Calculated properties

compound & space group & system & method & remark & computed direct gap E$_g$,dir [eV] & measured \\
\hline
GaTaAs$_2$Br$_2$ & Pm & at 1.5 GPa & HSE06 hybrid DFT & - & 1.117 & - \\
cadmium zinc oxide (CdZnO$_2$) & P3m1 & - & r2SCAN meta-GGA & - & 0.402 & - \\
indium aluminum nitride (In$_3$AlN$_4$) & P3m1 & at the lattice parameters of Ga$_3$AlN$_4$ & GW (G0W0@PBE) & - & 1.567 & - \\
calcium gallium selenide (CaGa$_2$Se$_4$) & I$\bar{4}$ & - & HSE06@PBE & - & 3.152 & - \\
ferroelectric LiTaO3 & R3c & -1% uniaxial strain along [11-20] & PBE0@PBE & - & 6.335 & unstrained LiTaO3 (R3c): smallest direct gap 4.9 eV (298 K) \\
tetragonal ZrO$_2$ & - & -2.4% (001) biaxial strain, out-of-plane dimension fixed & PBE0@PBE & - & 7.059 & ZrO2 (tetragonal, P42/nmc): smallest direct gap 5.87 eV (film, nanostructure, 5 nm layers in Al2O3 nanolaminate, Al2O3 absorption subtracted, optical transmission and reflection) \\
Cu2O & Pn-3m & +1.5% uniaxial strain along [111] & HSE06 hybrid DFT & - & 2.042 & unstrained Cu2O (cubic, Pn-3m): band gap 2.17 eV (298 K) \\
Zr$_2$SiGeO$_8$ & I$\bar{4}$ & - & DFT (PBE) & - & 4.130 & - \\
TiSiC$_2$ & P3m1 & under biaxial strain of +1.5% in the (0001) plane & HSE06 hybrid DFT & - & 1.807 & - \\
scandium indium aluminum nitride (ScInAlN$_3$) & P3m1 & at the lattice parameters of ScInGaN$_3$ & LAK & - & 2.859 & - \\
indium gallium aluminum nitride (In$_2$GaAlN$_4$) & P3m1 & - & MS2 & - & 0.502 & - \\
HfSSe & - & nanosheet, -1% equibiaxial in-plane strain & r2SCAN meta-GGA & - & 1.075 & - \\
Zn3HgTe4 & R3m & - & r2SCAN+rVV10 & - & 0.851 & - \\
K$_4$AgAuBiSb & Cm & - & HSE06@PBE & - & 1.751 & - \\
vacancy-ordered double perovskite Cs$_2$TeCl$_6$ & - & at 2 GPa & DFT (PBEsol) & - & 2.626 & - \\
lutetium silver sulfide (LuAgS$_2$) & I4$_1$/amd & - & HSE06@PBE & - & 3.615 & - \\
FePS$_3$ & C2/m & under biaxial strain of -1.2% in the (001) plane & rev-vdW-DF2 & not the ground state; doubtful: the gap is so narrow that the bands may be crossed or inverted & 0.180 & - \\
hexagonal-diamond Ge & - & - & HSE06 hybrid DFT & - & 0.281 & - \\
Mg$_2$SnSiN$_4$ & I$\bar{4}$ & under biaxial strain of +3% in the (001) plane & PBE+D3(BJ) & - & 2.358 & - \\
lead titanium tin oxide (PbTi$_2$SnO$_6$) & P4/mmm & at 1.5 GPa & HSE06 hybrid DFT & - & 2.277 & - \\
Ga$_4$TeSe$_2$S & P3m1 & - & LDA (VWN) & - & 0.393 & - \\
tungsten sulfide (WS$_2$) & - & nanosheet, +3% uniaxial strain along the shortest lattice vector & GFN1-xTB (tight binding) & - & 1.961 & - \\
gallium aluminum nitride (GaAlN$_2$) & P3m1 & - & HSE06@PBE & - & 3.544 & - \\
scandium gallium nitride (Sc$_3$GaN$_4$) & Pm & - & HSE06 hybrid DFT & - & 2.389 & - \\
lanthanum yttrium aluminum oxide (LaYAl$_2$O$_6$) & P4/mmm & at 4.5 GPa & DFT (PBEsol) & - & 3.470 & - \\
tungsten nitride (WN$_2$) & Fd$\bar{3}$m & under uniaxial strain of +4.5% in the [001] direction, other dimensions fixed & HSE06@PBE & - & 1.410 & - \\
cadmium tin oxide (CdSnO$_2$) & P4mm & at the lattice parameters of MgSnO$_2$ & DFT-LDA & - & 0.892 & - \\
indium gallium oxide (InGa$_3$O$_6$) & R3 & +3% (0001) biaxial strain, out-of-plane dimension fixed & DFT-LDA & - & 1.971 & In0.5Ga1.5O3 (alloy, monoclinic beta-Ga2O3 type (dominant), C2/m): band gap 4.55 eV (film) \\
α-CsPbI$_3$ & - & at 2 GPa & HSE06@PBE & - & 1.440 & - \\
indium gallium oxide (InGaO$_3$) & Cm & - & HSE06@PBE & - & 2.889 & InGaO3 (β-Ga2O3 type, C2/m): band gap 3.3 eV (approximate) \\
gallium sulfide (GaS) & P6$_3$mc & shear strain of +2.25% between the [1$\bar{1}$00] and [11$\bar{2}$0] directions & HSE06@PBE & - & 2.503 & unstrained GaS (hexagonal, P63/mmc): smallest direct gap 3.05 eV \\
Mg4CdZnO6 & P-3m1 & +1% uniaxial strain along [11-20] & DFT-LDA & - & 2.003 & - \\